DFT results

fcc palladium hydride, -0.8% biaxial strain in the (001) plane
functional: PBEsol
V/N: 8.4 A^3/atom
expt.: unstrained PdH (Fm-3m): volume = 8.52 Å³/atom (diffraction)

dhcp gold
functional: PET-OMat-S (machine-learned potential)
V/N: 18.0 A^3/atom
expt.: Au (Fm-3m): volume = 16.96 Å³/atom (diffraction)

NiPt3Si4 (Pm)
functional: SevenNet-0 (machine-learned potential)
V/N: 14.6 A^3/atom

Sr2HfNbO6 (P4/mmm)
functional: PBEsol
V/N: 13.4 A^3/atom

Co3ZnSi5 (No. 156), +3.6% biaxial strain in the (0001) plane
functional: PET-OMAD-S (machine-learned potential)
V/N: 13.4 A^3/atom

K3W4O12 (No. 229), at 16 GPa
functional: PBE
V/N: 12.0 A^3/atom

SrMn4O6 (No. 115)
functional: PBE+U
V/N: 12.2 A^3/atom

Fe2CoNi (No. 123), +1% biaxial strain in the (100) plane
functional: MEAM (force field)
V/N: 11.6 A^3/atom

Ba2YTaF12 (No. 21)
functional: PET-OMat-S (machine-learned potential)
V/N: 16.1 A^3/atom

Pb2TiHfO6 (No. 123)
functional: PET-MAD-S 1.6 (machine-learned potential)
V/N: 13.2 A^3/atom

Sn3SiC4 (No. 38), Imm2 order
functional: MACE-MPA-0 (machine-learned potential)
V/N: 14.8 A^3/atom

Co2NiSi6 (C2/m), C2/m order
functional: GFN1-xTB (tight binding)
V/N: 14.0 A^3/atom

LiGaAsCl (No. 24), at 3 GPa
functional: PBE
V/N: 21.4 A^3/atom

HfZrTi2W8 (P3m1), +1.2% biaxial strain in the (0001) plane
functional: PET-MAD-S 1.6 (machine-learned potential)
V/N: 18.0 A^3/atom

Tl6SiGeF14 (Cmmm), at 4.5 GPa
functional: SevenNet-0 (machine-learned potential)
V/N: 15.8 A^3/atom

Li2BiSbS4 (No. 51)
functional: SevenNet-l3i5 (machine-learned potential)
V/N: 21.9 A^3/atom

Si3P4 (No. 220)
functional: PBEsol
V/N: 18.0 A^3/atom

wurtzite indium(III) phosphide (No. 186)
functional: PW91
V/N: 26.8 A^3/atom
expt.: InP (F-43m): volume = 25.03 Å³/atom (diffraction)

SnSi3 (P3m1), at 3 GPa
functional: r2SCAN
V/N: 22.5 A^3/atom

Ta3NbC4 (Pm-3m)
functional: MACE-MPA-0 (machine-learned potential)
V/N: 11.2 A^3/atom

beta-quartz germanium oxide (No. 180)
functional: PBE
V/N: 16.9 A^3/atom
expt.: GeO2 (P42/mnm): volume = 9.23 Å³/atom (diffraction)

α-quartz SiO2 (P3221)
functional: SevenNet-0+D3(BJ) (machine-learned potential)
V/N: 12.6 A^3/atom
expt.: volume = 12.55 Å³/atom (diffraction)

TlBiSe2 (thallium bismuth selenide) (No. 166)
functional: r²SCAN+rVV10
V/N: 29.5 A^3/atom

TaNbP2 (No. 7), -0.75% biaxial strain in the (001) plane
functional: SevenNet-0 (machine-learned potential)
V/N: 15.9 A^3/atom

LiNbSe3 (No. 167)
functional: PBEsol
V/N: 22.0 A^3/atom

CoPtGeSi (No. 4)
functional: PBE
V/N: 13.8 A^3/atom

HfMoSi (No. 62)
functional: SevenNet-l3i5 (machine-learned potential)
V/N: 16.7 A^3/atom

Cd2AsCl (P3m1)
functional: PET-OMat-S (machine-learned potential)
V/N: 31.2 A^3/atom

CsKF2 (No. 123)
functional: PET-MAD-S 1.6 (machine-learned potential)
V/N: 23.7 A^3/atom

Zn2SeTe (No. 156), at 8 GPa
functional: PBEsol
V/N: 22.5 A^3/atom

MgCoSnO4 (No. 62)
functional: PBE+U
V/N: 12.2 A^3/atom

CoPd (No. 187), -1.2% uniaxial strain along [11-20]
functional: MEAM (force field)
V/N: 13.1 A^3/atom